DFT results

We ran PBEsol on SrCaCdGa in No. 216 and found that its phonon-limited resistivity at 300 K is 31.9 μΩ cm. In experiments on SrMoO4 (I41/a), the thermal conductivity is 4.16 W/(m K) (along c, 295 K, quoted from Flournoy and Brixner 1965) and the thermal conductivity is 4.2 W/(m K) (in the basal plane, 300 K). We ran r2SCAN on SrMoO4 in I41/amd and found that its lowest optical phonon at the zone centre (negative if imaginary) is 61.50 cm⁻¹, its mean lattice thermal conductivity at 300 K is 3.540 W/(m K), its lattice thermal conductivity across the c axis at 300 K is 3.111 W/(m K), its lattice thermal conductivity along the c axis at 300 K is 4.399 W/(m K) and its mean lattice thermal conductivity at 300 K with a single isotope of each element is 3.558 W/(m K). We ran WC on PtAu3 in No. 123 and found that its density of states within about 0.2 eV of the Fermi level is 0.424 states/eV per atom and its mean Fermi velocity is 7.446 10⁵ m/s. When ordered Ca3Al1.5Ga0.5As4 in No. 1 is calculated with LDA, the formation energy is -0.99 eV per atom. We ran r2SCAN on BaSrPtZn in No. 160 and found that its volume is 35.4 Å³ per atom. When BeMn3Se4 in No. 160 (constrained to the BeZn3Se4 lattice) is calculated with r2SCAN, the largest spin moment on one atom is 4.434 μB. We ran r2SCAN+SOC on InAu2Sb in No. 6 and found that its volume is 21.9 Å³ per atom. We ran HSE06 on Cs2AuCdI in P4/nmm (at 6 GPa) and found that its computed band gap is 0.00 eV.